Calculated properties

Formula	Symmetry	System	Theory	Remark	Result	expt.
rock salt InAs	Fm-3m, No. 225	(100) face	r2SCAN+rVV10	-	specific surface energy 0.59 J m⁻²	InAs (F-43m): surface energy = 0.43 J/m² (single crystal, (110) face, indentation)
monoclinic GdY3Fe4O12	Pm, No. 6	-	r2SCAN+U	-	enthalpy of formation -2.86 eV/atom	-
KCrO2	P63/mmc	-	HSE06	-	calculated lowest direct bandgap 5.00 eV	-
Pb3Sn	P-4m2	-	r2SCAN+rVV10	-	net magnetization 0.00 μB/atom	-
Al2SeS2	I41md	-	an optimally tuned hybrid with spin-orbit coupling	-	calculated band-gap energy 4.81 eV	-
orthorhombic YSc2Si4	Cmcm, No. 63	-	r2SCAN	-	mass per unit volume 3.76 g cm⁻³; decomposition energy ΔEd (compound minus competing phases) 77 meV atom⁻¹; atomisation energy per atom 5.10 eV/atom; DOS at the Fermi level 0.31 per eV per atom	-
orthorhombic TaTe5	Cmcm, No. 63	(021) face	r2SCAN+D4	-	specific surface energy 0.18 J m⁻²	-
triclinic Li3MnCr2O6	P-1, No. 2	-	r2SCAN+U	-	incompressibility 126 GPa	-
rhombohedral MgHfO3	R3c, No. 161	-	r2SCAN	-	formation energy of a surface O vacancy 6.20 eV	-
tetragonal CoO2	I4/m, No. 87	-	HSE06	-	calculated lowest direct bandgap 2.00 eV; mass per unit volume 4.88 g cm⁻³; decomposition energy ΔEd (compound minus competing phases) 292 meV atom⁻¹	-
tetragonal Zn2GeS4	I-4, No. 82	-	r2SCAN	-	enthalpy of formation -0.71 eV/atom	-
trigonal Hf2Zr3N4	P-3m1, No. 164	(10-13) face	RPBE	-	DFT-RPBE adsorption energy Ead of molecularly adsorbed CO -2.76 eV	-
tetragonal CsNiAs	P4/nmm, No. 129	(001) face	r2SCAN+rVV10	-	specific surface energy 0.13 J m⁻²	-
AgCuHgSnTe4	I-4	(312) surface	r2SCAN+rVV10	-	specific surface energy 0.46 J m⁻²	-
orthorhombic Sc3BO6	Pnma, No. 62	-	r2SCAN	-	incompressibility 177 GPa	-
tetragonal Li2ZnGeTe4	I-4, No. 82	(110) face	r2SCAN	on (110), next to Te and Zn	r2SCAN energy of H2 fragments coadsorbed on neighboring sites 0.00 eV	-
tetragonal Cu8MgBe15Ga8Te32	P-4, No. 81	-	HSEsol	-	net magnetization 0.00 μB/atom	-
tetragonal TbPd5Sn	P4/mmm, No. 123	-	r2SCAN	4f moments left out	net magnetization 0.00 μB/atom	-
tetragonal Li3PS4	I-42m, No. 121	-	r2SCAN	-	mean atomic volume 19.6 Å^3/atom	-
PbSb2O6-type CaSb2O6	P-31m, No. 162	-	G₀W₀@r2SCAN	-	onset energy of fast electron-initiated impact ionization (G0W0) 12.7 eV; onset of fast hole impact ionization (II) in one-shot GW 7.8 eV; G0W0 electron lifetime at 15 eV above the CBM 3.78 fs; calculated G0W0 quasiparticle gap used in the ionisation rate calculation 5.63 eV	band gap = 5.0 eV (powder, optical)
cubic Sr6ZrO8	Fm-3m, No. 225	-	r2SCAN	-	incompressibility 93 GPa	-
orthorhombic CsCuO	Cmcm, No. 63	(110) face	r2SCAN+rVV10	-	ionisation energy 1.62 eV	-
monoclinic Be2Sn2AsP3	C2, No. 5	Ga_{Sn}	the study of a defect (r2SCAN, against HSE06's band edges)	-	E_f(defect) at EF = (EV + EC)/2 for the most favorable chemical potentials 0.05 eV; defect formation energy at mid-gap on the lowest-energy site under the most favorable growth conditions 0.05 eV	-
orthorhombic Sc3Ag4Al4	Immm, No. 71	(100) face	r2SCAN	-	WF 4.00 eV	-